When CuFe (P4/mmm) is calculated with PBEsol+SOC, the net spin moment is 1.25 μB per atom. Experiment gives CuFe (alloy, Fm-3m) a saturation moment per atom of 1.162 μB (0 K, saturation magnetization). When VPd3 (P63/mmc) is calculated with GGA-PBEsol, the net spin moment is 0.00 μB per atom. When CoPd5 (Cmmm) (at 5 GPa) is calculated with r²SCAN, the net spin moment is 0.64 μB per atom. When RuNi3Cu4 (Cmm2) (+2.25% shear strain between [010] and [100]) is calculated with GGA-PBEsol, the net spin moment is 0.13 μB per atom. We ran GGA-PBEsol on Ba6Ni5O15 (R32) (at 6 GPa) and found that its net spin moment is 0.08 μB per atom. We ran LDA+SOC on GaMnRh2 (Fm-3m) and found that its net spin moment is 1.02 μB per atom. We ran GGA-PBEsol on AgCu2F4 (P-42m) (at 1 GPa) and found that its net spin moment is 0.14 μB per atom. When Gd2Pb2Pd3 (Pbam) is calculated with PBE+U, the net spin moment is 0.00 μB per atom. We ran optB86b-vdW on InMnRh2 (P4/mmm) (-2% biaxial strain in the (001) plane) and found that its net spin moment is 1.08 μB per atom. We ran WC on Cr5CuSe8 (F-43m) (+2.4% biaxial strain in the (001) plane, other dimensions held) and found that its net spin moment is 1.07 μB per atom. We ran GGA-PBEsol on FeGa2MnNi4 (P4/mmm) (+2% uniaxial strain along [001]) and found that its net spin moment is 0.91 μB per atom. When Ca3Cr4O12Y (Pm) is calculated with r²SCAN, the net spin moment is 0.45 μB per atom. When CFe6N2 (P-31m) (at 15 GPa) is calculated with rSCAN, the net spin moment is 1.16 μB per atom. We ran PBEsol+SOC on CoIn3Ir2 (P-3m1) and found that its net spin moment is 0.13 μB per atom. We ran GGA-PBEsol on GeMn2 (P63/mmc) (+1.5% biaxial strain in the (0001) plane) and found that its net spin moment is 1.42 μB per atom. We ran r²SCAN on Fe8MnPd4Pt3 (P4mm) and found that its net spin moment is 1.93 μB per atom. We ran HSE06 on CoNi4Al5 (P3m1) and found that its net spin moment is 0.27 μB per atom. When MnNi4Pd (F-43m) (spins parallel) is calculated with LDA, the net spin moment is 0.83 μB per atom. We ran HSEsol on double perovskite NiO6Sr2W (I4/m) (+2% uniaxial strain along [001], other dimensions held) and found that its net spin moment is 0.20 μB per atom. When NbVBr6 (Fm-3m) (at 3 GPa) is calculated with SCAN, the net spin moment is 0.25 μB per atom. When VSSe (Cm) (spins alternating (010) planes) is calculated with rev-vdW-DF2, the net spin moment is 0.00 μB per atom. We ran LDA on UFe4Al8 (I4/mmm) and found that its net spin moment is 0.42 μB per atom. When CuO4S (C2/c) is calculated with mBEEF, the net spin moment is 0.17 μB per atom. When Mo2S3Te5V2 (P3m1) is calculated with vdW-DF2, the net spin moment is 0.17 μB per atom. We ran MGGAC on NpRh2Ge2 (I4/mmm) and found that its net spin moment is 0.75 μB per atom. When CCoIr2Mg (P4/mmm) is calculated with LDA, the net spin moment is 0.00 μB per atom. We ran SOGGA on Co3Ni2Y (P6/mmm) (spins 120° order) and found that its net spin moment is 0.00 μB per atom. When Cu8Ni2RhRu (I4/mmm) is calculated with HSE06 (remark: doubtful), the net spin moment is 0.33 μB per atom. When Ca2CrO6V (C2/m) (on the lattice of Ca2CrTaO6) is calculated with GGA-PBEsol, the net spin moment is 0.29 μB per atom. We ran PBEsol+SOC on Ni2Cu (P-3m1) (-1.5% biaxial strain in the (0001) plane) and found that its net spin moment is 0.29 μB per atom. We ran mBEEF on wolframite NiO4W (+4.5% uniaxial strain along [010], other dimensions held) and found that its net spin moment is 0.33 μB per atom. We ran GGA-PBEsol on Rh3Cu2Ag2 (I4mm) and found that its net spin moment is 0.02 μB per atom.